{"compound": "gamma-InSe", "method": "r²SCAN+D4", "V/N [Å3/atom]": 29.8}
{"compound": "GaVSi2", "space_group": "R3m", "method": "rev-vdW-DF2", "V/N [Å3/atom]": 14.8}
{"compound": "TaPb2YO6", "space_group": "Amm2, No. 38", "system": "uniaxial strain ε = +1.5% along [010]", "method": "PBE", "lowest zone-center optical phonon frequency (negative if imaginary) [1/cm]": 42.80}
{"compound": "Al6InSb7", "space_group": "R3m, No. 160", "system": "at the lattice parameters of InGa6Sb7", "method": "RPBE", "computed bandgap [eV]": 0.55}
{"compound": "wurtzite CrSe", "method": "r²SCAN", "magnetization M [Bohr magnetons per atom]": 2.00}
{"compound": "GeSi2O6", "space_group": "C222, No. 21", "system": "-0.8% (010) biaxial strain", "method": "PBEsol", "V/N [Å3/atom]": 14.8}
{"compound": "ReMoO6", "space_group": "P4/mmm", "system": "+1% biaxial strain in the (001) plane", "method": "PBEsol", "lattice constant a [Å]": 3.814, "unit-cell parameter c [Å]": 7.550, "mass density [g/cc]": 5.718, "avg. NN distance rNN [Å]": 1.890, "shortest bond length from Mo to its first coordination sphere [Å]": 1.907, "first-shell Mo bond distance (max.) [Å]": 1.913}
{"compound": "Mn5GeSi2", "space_group": "Amm2, No. 38", "method": "PBE", "enthalpy of formation [eV per atom]": -0.24}
{"compound": "RhGe", "space_group": "Pm-3m, No. 221", "method": "PET-OMat-S (machine-learned potential)", "enthalpy of formation [eV per atom]": -0.30, "experiment": "RhGe (Pnma): formation enthalpy -110 kJ/mol, or -0.59 eV per atom (by direct synthesis calorimetry)"}
{"compound": "Cs2RbBiH6", "space_group": "Fm-3m", "method": "PET-MAD-S 1.6 (machine-learned potential)", "Voigt–Reuss–Hill shear modulus [GPa]": 9.53, "VRH Young's modulus [GPa]": 23.80, "elastic stiffness c11 [GPa]": 37.01, "elastic stiffness c12 [GPa]": 5.14, "elastic stiffness c44 [GPa]": 6.67, "VRH Poisson's ratio": 0.248}
{"compound": "KGeAsCl2", "space_group": "P-6m2, No. 187", "method": "PBE", "V/N [Å3/atom]": 30.3}
{"compound": "SnGeSeTe", "space_group": "Pmc2_1, No. 26", "system": "+2% biaxial strain parallel to (100), zero out-of-plane strain", "method": "LDA", "E_strain [meV/atom]": 4.186, "⟨σ∥⟩ (tension positive) [GPa]": 1.185}
{"compound": "Zn3HgMgTe5", "space_group": "R3m, No. 160", "method": "PET-MAD-S 1.6 (machine-learned potential)", "Voigt–Reuss–Hill shear modulus [GPa]": 18.94, "VRH Young's modulus [GPa]": 49.43, "VRH Poisson's ratio": 0.305, "longitudinal sound velocity vl (polycrystalline) [km s⁻¹]": 3.440, "isotropic aggregate VS [km s⁻¹]": 1.823, "Debye temperature from elastic wave velocities [K]": 193.4}
{"compound": "Cu2ZnGeTe4", "space_group": "I-42m", "method": "HSE06", "computed bandgap [eV]": 0.35}
{"compound": "NiRuGeSi", "space_group": "P2_1/m, No. 11", "method": "PBE", "computed bandgap [eV]": 0.00}
{"compound": "Mg2Na2CS", "space_group": "P4mm, No. 99", "method": "PBEsol", "lattice constant a [Å]": 4.083, "unit-cell parameter c [Å]": 6.467, "mass density [g/cc]": 2.136, "avg. NN distance rNN [Å]": 2.444, "shortest bond length from Na to its first coordination sphere [Å]": 2.651, "first-shell Na bond distance (max.) [Å]": 3.225}
{"compound": "Sn5Ge3Si4", "space_group": "P3m1, No. 156", "system": "uniaxial strain ε = -3% along [1-100]", "method": "GFN1-xTB (tight binding)", "V/N [Å3/atom]": 26.8}
{"compound": "BiCl3", "system": "atomically thin sheet", "method": "PET-OMat-S (machine-learned potential)", "remark": "without LO-TO splitting", "highest-frequency Γ mode without LO–TO splitting [1/cm]": 242}
{"compound": "SiSn", "space_group": "R-3m", "system": "+1% biaxial strain in the (11-20) plane", "method": "PET-OMat-S (machine-learned potential)", "E_strain [meV/atom]": 2.100, "⟨σ∥⟩ (tension positive) [GPa]": 1.155}
{"compound": "Al5InN4As2", "space_group": "Cm", "method": "LAK", "remark": "doubtful: the gap is so narrow that the bands may be crossed or inverted", "computed smallest valence-to-conduction band gap at the same k-point [eV]": 0.179}
{"compound": "SnGeSi4N8", "space_group": "Pm, No. 6", "system": "uniaxial strain ε = +2.4% along [100]", "method": "PBE", "electron effective mass [mₑ]": 0.42}
{"compound": "MnFe2Ni9", "space_group": "P4/mmm", "system": "+3% biaxial strain in the (110) plane", "method": "revPBE", "average DOS within approximately ±0.4 eV of the Fermi level [states/eV per atom]": 0.803, "spin polarisation of the electronic states near the Fermi level [%]": -40.16, "maximum spin magnetic moment on a single atom [Bohr magnetons]": 3.279}
{"compound": "Sn2SiC", "space_group": "R3m, No. 160", "system": "4 GPa", "method": "rVV10", "average DOS within approximately ±0.2 eV of the Fermi level [states/eV per atom]": 0.407, "mean Fermi velocity ⟨vF⟩ [10⁵ m/s]": 6.981}
{"compound": "LiMg2", "space_group": "P63/mmc", "system": "+1% uniaxial strain along [0001]", "method": "PBEsol", "V/N [Å3/atom]": 21.4}
{"compound": "AgLi3Cl3Br", "space_group": "I4mm, No. 107", "system": "uniaxial strain ε = -2% along [110]", "method": "PBE+D3", "E_strain [meV/atom]": 1.042, "σ_uniaxial (tensile > 0) [GPa]": -0.863}
{"compound": "GaPO4", "space_group": "C2221", "system": "+1.6% uniaxial strain along [010]", "method": "PBEsol", "first-shell P bond distance (max.) [Å]": 1.543, "average strain perpendicular to the loading direction [%]": -0.327}
{"compound": "V2CaAs2", "space_group": "P-3m1, No. 164", "system": "+0.75% (0001) biaxial strain", "method": "LDA", "V/N [Å3/atom]": 18.6}
{"compound": "Sn2CGe", "space_group": "P6_3mc, No. 186", "method": "PET-OMat-S (machine-learned potential)", "remark": "without LO-TO splitting", "highest-frequency Γ mode without LO–TO splitting [1/cm]": 483}
{"compound": "PtZrGe2Si2", "space_group": "C2, No. 5", "method": "WC", "average DOS within approximately ±0.2 eV of the Fermi level [states/eV per atom]": 0.510}
{"compound": "In2Ga2AsSb3", "space_group": "R3m", "method": "MACE-MPA-0+D3(BJ) (machine-learned potential)", "lowest zone-center optical phonon frequency (negative if imaginary) [1/cm]": 32.05}
{"compound": "MgPbSe2", "space_group": "R3m", "method": "RPBE+U", "electron effective mass [mₑ]": 0.55}
{"compound": "TaBiC2", "space_group": "R3m, No. 160", "method": "PBE+D3(BJ)", "computed bandgap [eV]": 0.76}